compound & space group & system & method & volume [Å³ per atom] & expt. \\
\hline
Sn$_5$OSe$_4$ & #139 & - & SevenNet-l3i5 (machine-learned potential) & 26.0 & - \\
tetragonal Tl-2201 & - & (100) biaxial strain, ε = +3% & PET-OMAD-S (machine-learned potential) & 16.2 & unstrained Tl2Ba2CuO6 (Cmce): volume 15.87 Å³/atom (diffraction) \\